First-principles data

Formula	Symmetry	measured	Functional	Volume [Å³ per atom]
tetragonal cobalt iridium oxide (CoIrO4)	P-421m	-	DFT-PBE	10
orthorhombic Pt3Si	-	-	DFT-r2SCAN	15
tetragonal intermetallic Os4RhIr4	I4/mmm	-	DFT-PBE	14
RbNbO3	P-1	volume 17.27 Å³/atom (diffraction)	DFT-r2SCAN	17
tetragonal cesium thallium silver fluoride (CsTlAgF6)	I-4m2	-	DFT-r2SCAN	19
AsF3	Pna21	-	r²SCAN+D4	16
RaTe	Fm-3m	-	DFT-PBE	48
trigonal ZrSrTeO6	P312	-	DFT-r2SCAN	15
tetragonal iron uranium nitride (FeU2N2)	I4/mmm	-	DFT-r2SCAN	15
tetragonal Ti5SiAs2	I4/mcm	-	DFT-r2SCAN	15
double perovskite ReCoSr2O6	-	volume 12.30 Å³/atom (diffraction)	DFT-r2SCAN	12
cubic manganese cobalt zinc carbide (Mn6CoZnC2)	Fm-3m	-	DFT-r2SCAN	12
pyrite-type manganese ditelluride	Pa-3	volume 27.89 Å³/atom (diffraction)	DFT-r2SCAN	28
monoclinic AlSrSiN3	P21	-	DFT-r2SCAN	12
Ba4In2Ti2O11	Fmm2	-	DFT-HSE06	15
zinc silicate-III	Pnma	Zn2SiO4 (R-3): volume 12.42 Å³/atom (diffraction)	DFT-HSE06	13
monoclinic lithium metaborate	P21/c	volume 9.26 Å³/atom (diffraction)	DFT-r2SCAN	9
monoclinic KOs2O6H	Cc	-	r²SCAN+rVV10	13
tetragonal strontium cobalt hydride (Sr2CoH5)	P4/nmm	-	DFT-PBE	13
tetragonal manganese iron fluoride (MnFeF4)	I41md	-	r²SCAN+rVV10	12
orthorhombic zirconium nitride bromide	Pmmn	volume 21.37 Å³/atom (diffraction)	DFT-HSE06	24
monoclinic MgGaO5P	C2/m	-	DFT-r2SCAN	12
CaRhSn2	Cmcm	-	DFT-PBE	23
monoclinic rubidium yttrium telluride (RbY3Te5)	C2/m	-	r²SCAN+rVV10	37
U2O2Te	P-3m1	-	DFT-r2SCAN	21
K3SbS4	I-43m	K3SbS4 (Cmc21): volume 29.12 Å³/atom (diffraction)	DFT-PBE	30
tetragonal cesium cobalt palladium fluoride (Cs2CoPdF6)	P4/mmm	-	r²SCAN+U	16
Tl2Hf3O7	P21/m	-	DFT-HSE06	17
La3Ag3As4	R-3m	-	r²SCAN+rVV10	24
orthorhombic GaZn2AsTe2	Pmn21	-	r²SCAN+rVV10	26
half-Heusler SnPdZr	-	volume 21.05 Å³/atom (diffraction)	DFT-r2SCAN	21
CaHfN2	R-3m	-	DFT-r2SCAN	13